{"formula": "MgCd4Te5", "sg": "R3m", "xc": "r²SCAN+rVV10", "shear modulus G [GPa]": 13.5, "E-modulus [GPa]": 36.5, "Poisson coefficient": 0.35, "density [g/cm^3]": 5.37, "modulus of hydrostatic compression [GPa]": 41.5, "A^U": 1.0}
{"formula": "Sc3Mg2Ag4", "sg": "P-3m1", "xc": "DFT-r2SCAN", "shear modulus G [GPa]": 26.7, "E-modulus [GPa]": 71.3, "Poisson coefficient": 0.34, "density [g/cm^3]": 5.79, "modulus of hydrostatic compression [GPa]": 72.8, "A^U": 2.0}
{"formula": "Ba3CoNb2O9", "sg": "P-3m1", "xc": "r²SCAN+U", "shear modulus G [GPa]": 77.4, "E-modulus [GPa]": 198, "Poisson coefficient": 0.28, "density [g/cm^3]": 6.45, "modulus of hydrostatic compression [GPa]": 147, "A^U": 0.25}
{"formula": "Sc2Ni3B6", "sg": "Cmmm", "xc": "DFT-r2SCAN", "shear modulus G [GPa]": 149, "E-modulus [GPa]": 363, "Poisson coefficient": 0.22, "density [g/cm^3]": 5.21, "modulus of hydrostatic compression [GPa]": 213, "A^U": 0.06}
{"formula": "NpO2Br2", "sg": "I4/mmm", "xc": "r²SCAN+rVV10", "shear modulus G [GPa]": 25.7, "E-modulus [GPa]": 63.8, "Poisson coefficient": 0.24, "density [g/cm^3]": 5.53, "modulus of hydrostatic compression [GPa]": 21.7, "A^U": 10}
{"formula": "Sc5Au4In", "sg": "P4/mmm", "xc": "DFT-r2SCAN", "shear modulus G [GPa]": 39.3, "E-modulus [GPa]": 105, "Poisson coefficient": 0.33, "density [g/cm^3]": 9.36, "modulus of hydrostatic compression [GPa]": 103, "A^U": 1.0}
{"formula": "TbPtSn", "sg": "Pnma", "xc": "DFT-r2SCAN", "shear modulus G [GPa]": 46.3, "E-modulus [GPa]": 123, "Poisson coefficient": 0.33, "density [g/cm^3]": 12, "modulus of hydrostatic compression [GPa]": 118, "A^U": 0.37}
{"formula": "C16 CuAl2", "measured": "shear modulus = 41.4 GPa (4.2 K, ultrasonic pulse-echo), Young's modulus = 105 GPa (body-centred tetragonal), Poisson's ratio = 0.34, density = 4.34 g/cm³ (θ, tetragonal), bulk modulus = 113.4 GPa (4.2 K, ultrasonic pulse-echo)", "xc": "DFT-r2SCAN", "shear modulus G [GPa]": 43.7, "E-modulus [GPa]": 116, "Poisson coefficient": 0.33, "density [g/cm^3]": 4.52, "modulus of hydrostatic compression [GPa]": 115, "A^U": 0.68}
{"formula": "CuAgAu4", "sg": "C2/m", "xc": "DFT-r2SCAN", "shear modulus G [GPa]": 24.6, "E-modulus [GPa]": 69.8, "Poisson coefficient": 0.42, "density [g/cm^3]": 16, "modulus of hydrostatic compression [GPa]": 144, "A^U": 2.1}
{"formula": "MgCoMnO4", "sg": "P2/m", "xc": "r²SCAN+U", "shear modulus G [GPa]": 80.5, "E-modulus [GPa]": 203, "Poisson coefficient": 0.26, "density [g/cm^3]": 4.58, "modulus of hydrostatic compression [GPa]": 138, "A^U": 0.40}
{"formula": "RuPd4Al5", "sg": "P4/mmm", "xc": "DFT-r2SCAN", "shear modulus G [GPa]": 80.0, "E-modulus [GPa]": 209, "Poisson coefficient": 0.31, "density [g/cm^3]": 7.85, "modulus of hydrostatic compression [GPa]": 180, "A^U": 0.32}
{"formula": "MgBi2", "sg": "C2/m", "xc": "r²SCAN+rVV10", "shear modulus G [GPa]": 11.0, "E-modulus [GPa]": 29.9, "Poisson coefficient": 0.36, "density [g/cm^3]": 8.33, "modulus of hydrostatic compression [GPa]": 34.7, "A^U": 0.92}